First-principles data

With rVV10, we obtain for monoclinic ordered InTe0.25Se0.5S0.25 in Pm, No. 6 (remark: doubtful: the gap is so narrow that the bands may be crossed or inverted) a calculated minimum direct band gap of 0.129 eV.

With r2SCAN+D4, we obtain for K2BiIO6 in Fm-3m a calculated minimum direct band gap of 2.267 eV.

In the lab, CdTe (P63mc) shows a band gap of 1.47 eV (film, UV-Vis absorption). With sX-LDA, we obtain for hexagonal cadmium(II) telluride a calculated minimum direct band gap of 1.361 eV.

In experiments on MgGa2Se4 (defect chalcopyrite-like, tetragonal, I-4), the band gap is 2.96 eV (powder, 300 K, UV-Vis-NIR diffuse reflectance). With DD-r2SCANH, we obtain for tetragonal magnesium gallium selenide in P-42m, No. 111 a calculated minimum direct band gap of 2.721 eV.

Calculations on rhombohedral HfO3Sn in R3m, No. 160 (under biaxial strain of -1.5% in the (0001) plane) with DD-r2SCANH yield a calculated minimum direct band gap of 4.371 eV.

Calculations on orthorhombic As4Os in C2221, No. 20 with LDA yield a calculated minimum direct band gap of 0.558 eV.

With GW (G₀W₀@HSE06), we obtain for monoclinic AlAuS2 in C2/c, No. 15 (under biaxial strain of -0.75% in the (001) plane) a calculated minimum direct band gap of 2.142 eV.

With MS2, we obtain for rhombohedral Al2BGa2P5 in R3m, No. 160 a calculated minimum direct band gap of 1.458 eV.

Calculations on tetragonal AuH5Rb2 in I4mm, No. 107 with HSE06 yield a calculated minimum direct band gap of 2.584 eV.

With HSE06+D3(BJ), we obtain for rhombohedral FHOTh in R-3m, No. 166 a calculated minimum direct band gap of 5.818 eV, a harmonic average of the effective mass of holes over crystal directions of 1.143 m0, an isotropic shear modulus μ (Hill approximation) of 27.19 GPa, an aggregate Young's modulus Y (VRH) of 72.27 GPa, an elastic stiffness c11 of 244.7 GPa and an elastic stiffness c12 of 116.2 GPa.

With DD-r2SCANH, we obtain for cubic calcium zirconium hexafluoride a calculated minimum direct band gap of 13.70 eV.

Calculations on tetragonal KLiMgTe2 in I-4m2, No. 119 with QSGW yield a calculated minimum direct band gap of 4.149 eV.